Calculated properties

ZrW3O8 (space group P1) was studied in PET-MAD-S 1.6 (machine-learned potential), where its G_VRH equals 112.2 GPa, its isotropic Young's modulus in the Voigt–Reuss–Hill (VRH) scheme equals 290.3 GPa, its Voigt-Reuss-Hill Poisson ratio ν_VRH equals 0.293, its polycrystalline P-wave velocity equals 6.165 km s⁻¹, its polycrystalline shear wave velocity equals 3.333 km s⁻¹ and its Debye characteristic temperature from elastic data equals 504.8 K.

Co2Ni3CuAl6 (space group Cm) was studied in EAM (force field), where its G_VRH equals 24.34 GPa, its isotropic Young's modulus in the Voigt–Reuss–Hill (VRH) scheme equals 67.65 GPa, its Voigt-Reuss-Hill Poisson ratio ν_VRH equals 0.390, its polycrystalline P-wave velocity equals 4.990 km s⁻¹, its polycrystalline shear wave velocity equals 2.121 km s⁻¹ and its Debye characteristic temperature from elastic data equals 301.4 K.

Within PET-OMat-S (machine-learned potential), ScAlP2 (space group P3m1) is found to have a G_VRH of 15.00 GPa, an isotropic Young's modulus in the Voigt–Reuss–Hill (VRH) scheme of 41.89 GPa, an elastic constant C11 of 91.52 GPa, an elastic constant C12 of 48.20 GPa, an elastic constant C13 of 55.87 GPa and an elastic constant C33 of 104.6 GPa.

GaAl6NAs6 (space group Cm) was studied in PET-MAD-S 1.6 (machine-learned potential), where its G_VRH equals 44.44 GPa, its isotropic Young's modulus in the Voigt–Reuss–Hill (VRH) scheme equals 111.5 GPa, its Voigt-Reuss-Hill Poisson ratio ν_VRH equals 0.255, its polycrystalline P-wave velocity equals 5.811 km s⁻¹, its polycrystalline shear wave velocity equals 3.332 km s⁻¹ and its Debye characteristic temperature from elastic data equals 402.0 K.

Within PET-OMat-S (machine-learned potential), Ni2ZnPb (space group Fm-3m) (on the lattice of Ni2ZnGe) is found to have a G_VRH of 48.88 GPa, an isotropic Young's modulus in the Voigt–Reuss–Hill (VRH) scheme of 138.7 GPa, an elastic constant C11 of 310.2 GPa, an elastic constant C12 of 270.8 GPa, an elastic constant C44 of 88.35 GPa and a Voigt-Reuss-Hill Poisson ratio ν_VRH of 0.419.

RuCoInAl (space group P4mm) was studied in MACE-MPA-0 (machine-learned potential), where its G_VRH equals 71.55 GPa, its isotropic Young's modulus in the Voigt–Reuss–Hill (VRH) scheme equals 184.0 GPa, its elastic constant C11 equals 216.5 GPa, its elastic constant C12 equals 95.59 GPa, its elastic constant C13 equals 115.5 GPa and its elastic constant C33 equals 201.5 GPa.

Within PBE+D3(BJ), GaAlAsSb (space group R3m) is found to have a G_VRH of 32.81 GPa, an isotropic Young's modulus in the Voigt–Reuss–Hill (VRH) scheme of 82.65 GPa, an elastic constant C11 of 104.8 GPa, an elastic constant C12 of 34.76 GPa, an elastic constant C13 of 28.88 GPa and an elastic constant C33 of 121.0 GPa.

When Sn (I41/amd) at ambient pressure is measured, the shear modulus is 17.2 GPa, the Young's modulus is 55 GPa (polycrystal, rolled) and the Poisson's ratio is 0.36. Within DFT-PBE, elemental tin (space group Pm-3m) (at 1 gigapascals) is found to have a G_VRH of 12.54 GPa, an isotropic Young's modulus in the Voigt–Reuss–Hill (VRH) scheme of 34.79 GPa, an elastic constant C11 of 119.5 GPa, an elastic constant C12 of 17.30 GPa, an elastic constant C44 of 2.08 GPa and a Voigt-Reuss-Hill Poisson ratio ν_VRH of 0.387.

Janus SnSSe (space group P3m1) was studied in PET-OMat-S+D3(BJ) (machine-learned potential), where its G_VRH equals 19.99 GPa, its isotropic Young's modulus in the Voigt–Reuss–Hill (VRH) scheme equals 50.52 GPa, its elastic constant C11 equals 112.1 GPa, its elastic constant C12 equals 31.27 GPa, its elastic constant C13 equals 15.62 GPa and its elastic constant C33 equals 32.98 GPa.

Ti2HfCN2 (space group I4mm) was studied in PET-MAD-S 1.6 (machine-learned potential), where its G_VRH equals 165.4 GPa, its isotropic Young's modulus in the Voigt–Reuss–Hill (VRH) scheme equals 404.8 GPa, its elastic constant C11 equals 465.5 GPa, its elastic constant C12 equals 196.8 GPa, its elastic constant C13 equals 96.33 GPa and its elastic constant C33 equals 490.9 GPa.

Within MACE-MPA-0 (machine-learned potential), rhombohedral germanium(II) selenide is found to have a G_VRH of 14.96 GPa, an isotropic Young's modulus in the Voigt–Reuss–Hill (VRH) scheme of 38.51 GPa, an elastic constant C11 of 80.84 GPa, an elastic constant C12 of 24.91 GPa, an elastic constant C13 of 23.67 GPa and an elastic constant C33 of 23.53 GPa.

Within DFT-PBEsol, wurtzite magnesium monosulfide (space group P63mc) is found to have a G_VRH of 17.75 GPa, an isotropic Young's modulus in the Voigt–Reuss–Hill (VRH) scheme of 48.34 GPa, an elastic constant C11 of 85.12 GPa, an elastic constant C12 of 50.54 GPa and an elastic constant C13 of 44.26 GPa.

Within DFT-PBEsol, spinel MgRh2O4 is found to have a G_VRH of 50.31 GPa, an isotropic Young's modulus in the Voigt–Reuss–Hill (VRH) scheme of 138.3 GPa, an elastic constant C11 of 234.8 GPa, an elastic constant C12 of 159.0 GPa and an elastic constant C44 of 60.82 GPa.

Measurements on WSe2 (P63/mmc) find a Young's modulus of 258.6 GPa (monolayer). 2H-tungsten(IV) selenide (space group P63/mmc) was studied in rev-vdW-DF2, where its G_VRH equals 37.24 GPa, its isotropic Young's modulus in the Voigt–Reuss–Hill (VRH) scheme equals 89.52 GPa, its elastic constant C11 equals 191.3 GPa, its elastic constant C12 equals 38.34 GPa and its elastic constant C13 equals 11.04 GPa.

Within r2SCAN+SOC, In3AlN4 (space group Pm) is found to have a G_VRH of 68.67 GPa, an isotropic Young's modulus in the Voigt–Reuss–Hill (VRH) scheme of 179.4 GPa, a Voigt-Reuss-Hill Poisson ratio ν_VRH of 0.306, an empirical-model Hv of 10.37 GPa and a polycrystalline P-wave velocity of 6.262 km s⁻¹.

Cu2Co3Ni3 (space group P-4m2) was studied in SevenNet-l3i5 (machine-learned potential), where its G_VRH equals 80.75 GPa, its isotropic Young's modulus in the Voigt–Reuss–Hill (VRH) scheme equals 214.0 GPa, its elastic constant C11 equals 266.6 GPa, its elastic constant C12 equals 185.5 GPa, its elastic constant C13 equals 170.3 GPa and its elastic constant C33 equals 253.4 GPa.

Ti2ZrS6 (space group P-3m1) was studied in PBE+D3(BJ), where its G_VRH equals 31.67 GPa, its isotropic Young's modulus in the Voigt–Reuss–Hill (VRH) scheme equals 75.89 GPa, its elastic constant C11 equals 138.7 GPa, its elastic constant C12 equals 25.60 GPa, its elastic constant C13 equals 9.89 GPa and its elastic constant C33 equals 53.31 GPa.

EuSrNF (space group R3m) was studied in SevenNet-0 (machine-learned potential), where its G_VRH equals 31.70 GPa, its isotropic Young's modulus in the Voigt–Reuss–Hill (VRH) scheme equals 80.89 GPa, its elastic constant C11 equals 112.2 GPa, its elastic constant C12 equals 40.15 GPa, its elastic constant C13 equals 35.41 GPa and its elastic constant C33 equals 97.06 GPa.

Within MACE-MPA-0 (machine-learned potential), Sc2InGaSe6 (space group P-6m2) is found to have a G_VRH of 12.87 GPa, an isotropic Young's modulus in the Voigt–Reuss–Hill (VRH) scheme of 35.81 GPa, an elastic constant C11 of 73.97 GPa, an elastic constant C12 of 61.83 GPa, an elastic constant C13 of 40.24 GPa and an elastic constant C33 of 69.56 GPa.

As measured, YTaO4 (P2/c) has a Young's modulus of 182 GPa (film, nanoindentation). YTaO4 (space group I-4m2) was studied in MACE-MPA-0+D3(BJ) (machine-learned potential) (remark: doubtful: the cell is unstable against strain in DFT), where its G_VRH equals 36.42 GPa, its isotropic Young's modulus in the Voigt–Reuss–Hill (VRH) scheme equals 101.7 GPa, its elastic constant C11 equals 293.0 GPa, its elastic constant C12 equals 101.7 GPa, its elastic constant C13 equals 123.7 GPa and its elastic constant C33 equals 196.2 GPa.

Within MACE-MPA-0 (machine-learned potential), Na2TaNbO6 (space group Fm-3m) is found to have a G_VRH of 99.46 GPa, an isotropic Young's modulus in the Voigt–Reuss–Hill (VRH) scheme of 252.5 GPa, an elastic constant C11 of 393.9 GPa, an elastic constant C12 of 76.89 GPa, an elastic constant C44 of 72.14 GPa and a Voigt-Reuss-Hill Poisson ratio ν_VRH of 0.270.

Within PET-OMat-S (machine-learned potential), Mg5SSe4 (space group R3m) is found to have a G_VRH of 15.66 GPa, an isotropic Young's modulus in the Voigt–Reuss–Hill (VRH) scheme of 42.20 GPa, an elastic constant C11 of 71.24 GPa, an elastic constant C12 of 35.38 GPa, an elastic constant C13 of 31.01 GPa and an elastic constant C33 of 77.79 GPa.

InGaAlAs3 (space group Imm2) was studied in DFT-PBE, where its G_VRH equals 33.94 GPa, its isotropic Young's modulus in the Voigt–Reuss–Hill (VRH) scheme equals 85.26 GPa, its Voigt-Reuss-Hill Poisson ratio ν_VRH equals 0.256, its empirical-model Hv equals 5.124 GPa and its polycrystalline P-wave velocity equals 4.677 km s⁻¹.

Experiment gives unstrained GaAs (F-43m) a shear modulus of 47 GPa (polycrystal, 298 K), a Young's modulus of 117 GPa and a longitudinal speed of sound of 5.12 km/s. Within DFT-PBEsol, gallium monoarsenide (space group Pa-3) (constrained to the InAs lattice) is found to have a G_VRH of 27.19 GPa, an isotropic Young's modulus in the Voigt–Reuss–Hill (VRH) scheme of 56.26 GPa, an elastic constant C11 of 56.59 GPa, an elastic constant C12 of 1.93 GPa, an elastic constant C44 of 27.09 GPa and a polycrystalline P-wave velocity of 3.468 km s⁻¹.

BiSb3Se3Te3 (space group R3m) was studied in PET-OMAD-S+D3(BJ) (machine-learned potential), where its G_VRH equals 19.68 GPa, its isotropic Young's modulus in the Voigt–Reuss–Hill (VRH) scheme equals 51.98 GPa and its Voigt-Reuss-Hill Poisson ratio ν_VRH equals 0.321.

In experiments on unstrained ZnO (P63mc), the Young's modulus is 123.5 GPa (bulk reference value, conventional grain size). In experiments on unstrained ZnO (wurtzite, P63mc), the shear modulus is 46 GPa (Voigt average from measured single-crystal stiffnesses). zinc monoxide (space group Fm-3m) (constrained to the NiO lattice) was studied in DFT-PBEsol, where its G_VRH equals 95.10 GPa, its isotropic Young's modulus in the Voigt–Reuss–Hill (VRH) scheme equals 258.5 GPa, its elastic constant C11 equals 470.7 GPa, its elastic constant C12 equals 223.8 GPa and its elastic constant C44 equals 79.81 GPa.

Within PET-OMat-S (machine-learned potential), SnSi2CGe2 (space group P3m1) is found to have a G_VRH of 32.30 GPa, an isotropic Young's modulus in the Voigt–Reuss–Hill (VRH) scheme of 84.70 GPa, an elastic constant C11 of 110.2 GPa, an elastic constant C12 of 48.15 GPa, an elastic constant C13 of 56.55 GPa and an elastic constant C33 of 135.6 GPa.

niobium monoarsenide (space group I41md) was studied in PET-OMat-S (machine-learned potential), where its G_VRH equals 86.41 GPa, its isotropic Young's modulus in the Voigt–Reuss–Hill (VRH) scheme equals 219.9 GPa, its elastic constant C11 equals 258.3 GPa, its elastic constant C12 equals 153.2 GPa, its elastic constant C13 equals 108.1 GPa and its elastic constant C33 equals 213.1 GPa.

potassium tetrafluoropalladate(II) (space group P4/mmm) was studied in DFT-PBEsol, where its G_VRH equals 13.07 GPa, its isotropic Young's modulus in the Voigt–Reuss–Hill (VRH) scheme equals 33.13 GPa, its elastic constant C11 equals 48.27 GPa, its elastic constant C12 equals 11.72 GPa and its elastic constant C13 equals 13.11 GPa.

Within revPBE+D3, GaSBr (space group Pmmn) is found to have a G_VRH of 23.21 GPa, an isotropic Young's modulus in the Voigt–Reuss–Hill (VRH) scheme of 55.46 GPa and a Voigt-Reuss-Hill Poisson ratio ν_VRH of 0.195.

Within PET-OMAD-S (machine-learned potential), Li2HfMoO6 (space group R3) is found to have a G_VRH of 68.29 GPa, an isotropic Young's modulus in the Voigt–Reuss–Hill (VRH) scheme of 169.4 GPa, an elastic constant C11 of 191.8 GPa, an elastic constant C12 of 50.82 GPa, an elastic constant C13 of 70.06 GPa and an elastic constant C33 of 219.8 GPa.

As measured, AgBr (Fm-3m) has a shear modulus of 8.7 GPa (treated as isotropic solid), a Young's modulus of 24.7 GPa and a longitudinal speed of sound of 3.06 km/s (low temperature, LA phonon velocity near zone centre). As measured, AgBr (rock salt, Fm-3m) has a Poisson's ratio of 0.399 (single crystal, 300 K, Hill average of measured single-crystal constants, ultrasonic pulse). AgBr (space group F-43m) was studied in DFT-r2SCAN, where its G_VRH equals 2.40 GPa, its isotropic Young's modulus in the Voigt–Reuss–Hill (VRH) scheme equals 7.01 GPa, its energy relative to the rock-salt phase equals 31.78 meV atom⁻¹, its Voigt-Reuss-Hill Poisson ratio ν_VRH equals 0.464 and its polycrystalline P-wave velocity equals 2.626 km s⁻¹.